Computed values

Task: estimate the PBE+D3 result for lithium sulfide (Fm-3m, no. 225) (in the Li2Se lattice).
Answer: calculated minimum direct band gap 3.736 eV

Task: estimate the HSE06@PBE result for MgZnO2 (P3m1) (at 2.5 GPa).
Answer: calculated minimum direct band gap 3.656 eV
In experiments on MgZnO2 (alloy, P63mc), the band gap is 4.5 eV (film).

Q: What does GLLB-SC give for CaPbTi2O6 (P4/mmm, no. 123)?
A: The calculated minimum direct band gap is 3.861 eV.

Task: estimate the DFT (PBE) result for tetragonal BaTiO3 (P4mm).
Answer: calculated minimum direct band gap 2.337 eV
Measurements on it find a smallest direct gap of 3.05 eV (tetragonal, single crystal, 298 K, from k^2 extrapolation, optical absorption edge).

Task: estimate the HSE06@PBE result for InAlSeTe (P3m1, no. 156).
Answer: calculated minimum direct band gap 0.995 eV

Task: estimate the GFN1-xTB (tight binding) result for anatase TiO2 (I41/amd) (+3% biaxial strain in the (001) plane, other dimensions held).
Answer: calculated minimum direct band gap 1.744 eV
When unstrained TiO2 (anatase, I41/amd) is measured, the smallest direct gap is 3.5 eV.

Task: estimate the DFT (PBE) result for PbSO3 (P21/m) (+2.25% biaxial strain in the (010) plane, other dimensions held).
Answer: calculated minimum direct band gap 3.224 eV

Q: What does hybrid DFT (HSE06) give for wurtzite magnesium telluride ((0001) plane strained biaxially by +1%, remaining dimensions unchanged)?
A: The calculated minimum direct band gap is 3.008 eV.
In the lab, unstrained MgTe (β, wurtzite, P63mc) shows a band gap of 3.49 eV (direct).

Task: estimate the PBE0@PBE result for a freestanding sheet of molybdenum diselenide.
Answer: calculated minimum direct band gap 2.890 eV

Task: estimate the HSE06@PBE result for KLiS2 (P63/mmc).
Answer: calculated minimum direct band gap 2.932 eV

Q: What does GW (G₀W₀@PBE) give for HZO (P-4m2, no. 115) (external pressure of 9 GPa)?
A: The calculated minimum direct band gap is 6.057 eV.

Q: What does DFT (PBE) give for PbCd2ZnSe4 (P3m1, no. 156) (external pressure of 3 GPa)?
A: The calculated minimum direct band gap is 1.020 eV.

Q: What does hybrid DFT (HSE06) give for Ba2LaSbO6 (R-3, no. 148)?
A: The calculated minimum direct band gap is 5.493 eV.

Q: What does GW (G₀W₀@PBE) give for Tl2TeCl6 (Fm-3m, no. 225) (uniaxial [001] strain of +2%, laterally clamped)?
A: The calculated minimum direct band gap is 3.699 eV.

Task: estimate the HSE06@PBE result for LaBiAl2O6 (P4_2/mcm, no. 132) (ε_[100] = +1.5%, uniaxial).
Answer: calculated minimum direct band gap 4.394 eV

Q: What does B3PW91 give for rock-salt calcium sulfide?
A: The calculated minimum direct band gap is 5.199 eV.
Experimentally, it has a smallest direct gap of 5.34 eV.

Q: What does HSEsol give for Ba2SnPbO6 (P4/mmm, no. 123) (remark: doubtful: the step to a band edge, which was taken from another method's bands, may not hold here)?
A: The calculated minimum direct band gap is 1.066 eV.

Q: What does DFT (PBE) give for Ga2Al3P3As2 (Imm2, no. 44)?
A: The calculated minimum direct band gap is 1.627 eV.

Task: estimate the hybrid DFT (HSE06) result for cubic perovskite silver niobate (in the NaNbO3 lattice).
Answer: calculated minimum direct band gap 2.892 eV
Experiment gives unstrained AgNbO3 (Pbcm) a band gap of 2.8 eV (polycrystal, UV-vis absorption).

Q: What does PBE0@PBE give for InGaO3 (P6_3/mmc, no. 194)?
A: The calculated minimum direct band gap is 3.756 eV.
In experiments on InGaO3 (β-Ga2O3 type, C2/m), the band gap is 3.3 eV (approximate).

Task: estimate the DFT (r2SCAN) result for Lu2InGaO6 (R3, no. 146).
Answer: calculated minimum direct band gap 3.245 eV

Q: What does GLLB-SC give for Zr3SiO8 (P-43m) (+2.4% uniaxial strain along [110])?
A: The calculated minimum direct band gap is 6.801 eV.

Q: What does DFT (LDA) give for HfSiC2 (P6_3mc, no. 186)?
A: The calculated minimum direct band gap is 0.987 eV.

Q: What does GW (G₀W₀@PBE) give for SrTiO3 (Amm2)?
A: The calculated minimum direct band gap is 3.792 eV.
Measurements on SrTiO3 (cubic perovskite, Pm-3m) find a smallest direct gap of 3.77 eV (single crystal, 300 K, spectroscopic ellipsometry).